Computed values

Crystal	Space group	System	measured	Method	Remark	Result
YAu3	Pmmn	-	-	r2SCANh	-	unit-cell edge length a 4.993 Å; b 6.300 Å; unit-cell parameter c 5.051 Å
Ba5Ta4O15	P-3m1	on the r2SCAN structure	band gap 3.9 eV (layered perovskite type, powder)	r2SCANh	-	computed band gap 4.40 eV
wolframite NiWO4	-	-	highest zone-centre phonon 892 cm⁻¹ (monoclinic wolframite, single crystal, 300 K, polarized Raman scattering)	r2SCAN0	without LO-TO splitting	highest optical phonon frequency at Γ 943 cm-1
chalcopyrite CdGeP2	-	-	electronic permittivity 9.85 (chalcopyrite)	HSEsol	-	clamped-ion dielectric permittivity ε(∞) 9.98
L12 FePd3	-	-	-	rVV10	-	average volume per atom 15.0 A^3/atom
Tl2O3	Ia-3	-	volume 14.61 Å³/atom (diffraction)	DFT-LDA	-	average volume per atom 14.4 A^3/atom
tetragonal Nd10 O1 Se14	No. 142	-	-	GGA-PBEsol	-	ΔEf -2.02 eV atom⁻¹
chalcopyrite ZnGeP2	I-42d	-	-	DFT-LDA	-	top Γ-point phonon frequency ν_max with the long-range dipole-dipole (LO-TO) correction 399 cm-1
rutile RuO2	-	-	a = 4.519, c = 3.116 Å (tetragonal, TiO2 type)	BEEF-vdW	-	unit-cell edge length a 4.546 Å; unit-cell parameter c 3.138 Å
hcp Co	No. 194	-	shear modulus 77 GPa (polycrystal, 298 K), Young's modulus 207 GPa (hcp, average), Poisson's ratio 0.32 (single crystal, Voigt-Reuss average of measured single-crystal constants), C11 307 GPa (hcp), C12 165 GPa (hcp), C13 103 GPa (hexagonal, single crystal, 298 K, adiabatic)	vdW-DF3-opt2	-	polycrystalline shear modulus G 114 GPa; tensile modulus (isotropic) 294 GPa; aggregate Poisson's ratio 0.289; elastic modulus C11 392 GPa; elastic modulus C12 182 GPa; elastic modulus C13 126 GPa
rhombohedral Cr2 O3	No. 167	-	bulk modulus 231 GPa (eskolaite, isothermal, high-pressure XRD)	r2SCAN+U, Reuss's bound at 300 K	-	bulk modulus B 225 GPa
B2 LuPd	-	-	a = 3.415 Å (CsCl type)	vdW-DF3-opt2	-	unit-cell edge length a 3.411 Å
CuCd(SeO3)2	P21/c	-	-	r2SCAN+D3	-	local spin moment on Cu 0.68 μ_B
MoSi2-type Hf2Cu	-	-	a = 3.17, c = 11.133 Å (diffraction)	B3LYP	-	unit-cell edge length a 3.196 Å; unit-cell parameter c 11.412 Å
NbN	Fm-3m	-	NbN (phase not stated): formation enthalpy -56.2 kcal/mol (298 K)	revTPSS	-	ΔEf -1.07 eV atom⁻¹
cubic B1 Li2 Pd3	No. 212	-	-	r2SCAN+D4	-	ΔEf -0.45 eV atom⁻¹
L21 Pd2ZrSn	-	-	-	GGA-PBEsol	-	average volume per atom 17.5 A^3/atom
tetragonal Ag1 La1 Sb2	No. 129	-	a = 4.394, c = 10.868 Å (tetragonal layered, single crystal, 240 K, single-crystal X-ray diffraction)	rev-vdW-DF2	-	unit-cell edge length a 4.419 Å; unit-cell parameter c 10.783 Å
franklinite (ZnFe2O4)	-	-	formation enthalpy -1171 kJ/mol (cubic)	BLYP	-	ΔEf -1.36 eV atom⁻¹
spinel ZnCr2S4	-	-	a = 9.983 Å (spinel)	PBE0	-	unit-cell edge length a 10.009 Å
hexagonal Ce3 Ga3 Ge2 O10 S3	No. 190	-	-	r²SCAN	-	average volume per atom 15.7 A^3/atom
hexagonal As1 Cs3	No. 185	-	a = 10.783, c = 11.147 Å (293 K, diffraction)	GGA-PBEsol	-	unit-cell edge length a 10.636 Å; unit-cell parameter c 11.063 Å
CdI2-type MnI2	-	-	-	GGA-PBE	in its own antiferromagnetic order	total magnetic moment per atom 0.00 Bohr magnetons per atom
antifluorite Rb2O	-	-	formation enthalpy -1.14 eV/atom (antifluorite, 298 K)	PET-OMATPES (a learned potential that was trained on r2SCAN), at its own relaxed structure and not DFT's	-	ΔEf -1.14 eV atom⁻¹
akimotoite (MgSiO3)	-	-	bulk modulus 212 GPa (ilmenite, 300 K)	GGA-PBEsol	-	bulk modulus B 199 GPa
monoclinic As1 K3 Nb2 Se11	No. 9	-	-	GGA-PBE	-	unit-cell edge length a 15.255 Å; b 13.465 Å; unit-cell parameter c 10.068 Å; lattice parameter β 99.25 deg
chalcopyrite MnGeP2	-	-	-	r²SCAN	-	average volume per atom 20.6 A^3/atom
NbI5	P-1	-	volume 37.95 Å³/atom (diffraction)	optB86b-vdW	-	average volume per atom 37.8 A^3/atom
full-Heusler Ru2TiSi	-	-	a = 5.96 Å (L2_1, powder, XRD Rietveld refinement)	PBE+D3	-	unit-cell edge length a 5.935 Å
triclinic Nb2 S11 Tl4	No. 2	structure from r2SCAN with the rVV10 vdW correction	-	B3LYP	-	computed Eg^dir 2.33 eV
ZnTe	F-43m	-	band gap 2.26 eV (bulk)	HSE	-	computed Eg^dir 2.13 eV
CsCl-type RuAl	-	-	a = 2.992 Å (diffraction)	HSEsol	-	unit-cell edge length a 2.955 Å